Computed values

Crystal; Space group; Case; Functional; Remark; Result; experiment
rocksalt CdS; -; -; RPBE; -; mean atomic volume 21.6 Å3/atom; CdS (F-43m): volume = 24.81 Å³/atom (diffraction)
IrCo5; Cmmm; (0 1 0) slab, slab thickness = 15.8 Å; GGA-PBEsol; -; "electronic density of states near the Fermi level (within about 0.2 eV) 1.520 states/eV per atom; spin polarization near the Fermi level -31.96 %; maximum site-projected spin moment 1.774 Bohr magnetons"; -
La3Mg; Pm-3m; (1 1 1) slab, slab thickness = 11.6 Å; GGA-PBEsol; -; computed E_g 0.00 eV; -
Mg2Ge3O8; C2/m; (1 0 0) slab, slab thickness = 4.9 Å; r²SCAN; -; "avg. NN distance r_NN 1.877 angstrom; separation of the film's two opposite outermost atomic planes 3.211 angstrom; minimum interatomic distance 1.869 angstrom"; -
AlF3; Pm-3m; neutral fluorine self-interstitial (F_i), 32 atoms/cell; GGA-PBE; -; "net spin magnetisation per cell 1 Bohr magnetons; maximum site-projected spin moment 0.800 Bohr magnetons"; -
Mg3Sb2; C2/m; neutral vacancy on the antimony sublattice (VSb), -2% biaxial (10-10) strain, 30-atom supercell, Mg-rich conditions; GGA-PBEsol; -; ΔE_f 1.27 eV; -
SnWS4; -; two-dimensional structure; HSE; -; computed E_g 0.00 eV; -
HfSiC2; R3m; (11-20) slab, slab thickness = 8.3 Å; GGA-PBE; -; E_vac − E_CBM 3.02 eV; -
CdHgTe2; P1; -; HSE06@PBE; -; "computed largest energy gap near the Fermi level 0.773 eV; computed ε(lowest unoccupied) − ε(highest occupied) 0.773 eV"; -
NiCuAl2; P4/mmm; (1 1 0) slab, slab thickness = 8.2 Å; GGA-PBEsol; -; γ_surf 1.50 J/m2; -
CdSnSb2; P3m1; (11-20) slab, slab thickness = 9.2 Å; LDA; -; computed E_g 0.27 eV; -
AuAg3; P6_3/mmc; (0001) slab, slab thickness = 4.8 Å; PW91; doubtful; electronic density of states near the Fermi level (within about 0.2 eV) 0.281 states/eV per atom; -
FeNi4; Immm; (001) surface, 6.1 Å film; LDA; -; magnetic moment per atom 1.01 μB/atom; -
fluorite CaF2; -; neutral vacancy on the calcium sublattice (VCa), 24 atoms/cell; GGA-PBEsol; -; "average outward relaxation of the first-neighbor shell around the defect 0.150 angstrom; largest displacement of a host atom 0.150 angstrom"; -
NbSnS2Se2; P2/m; -; PBE+D3(BJ); -; formation energy -0.64 eV per atom; -
NaFeAs; P4/nmm; substitutional hafnium on the sodium site (HfNa), 1 of 8 replaced; SevenNet-l3i5 (machine-learned potential); -; energy of substitution 0.08 eV; -
FeSb; P6_3/mmc; (11-20) slab, slab thickness = 8.0 Å; GGA-PBE; -; γ_surf 1.20 J/m2; -
In4Te5S; Cm; neutral vacancy on the tellurium sublattice (VTe) (site 2 of 3), 30 atoms/cell; GGA-PBE; -; "computed largest energy gap near the Fermi level 0.522 eV; computed ε(lowest unoccupied) − ε(highest occupied) 0.522 eV"; -
Hf3S4Se2; P-3m1; P substituting for Se, 1 in 8; LDA; doubtful; "net spin magnetisation per cell 0.330 Bohr magnetons; maximum site-projected spin moment 0.092 Bohr magnetons"; -
alpha-SnO; P4/nmm; sheet, 2 layers; LDA; -; energy of cleavage 0.49 J/m2; -
TaW; Cmmm; neutral vacancy on the tungsten sublattice (VW), supercell size: 32 atoms, chemical potential limit: W-rich; GGA-PBE; -; ΔE_f 4.00 eV; -
InGaAlAs3; Pm; -; revPBE+D3(BJ); -; harmonic average of the effective mass of holes over crystal directions 0.097 m_0; -
hcp Rh; P6_3/mmc; (0001) slab, slab thickness = 11.0 Å; LDA; -; WF 5.61 eV; Rh (Fm-3m): work function = 4.58 eV (effective work function)
Mg4ZnO5; I4/m; (1 1 0) slab, slab thickness = 14.2 Å; GGA-PBE; -; ionization energy 4.74 eV; -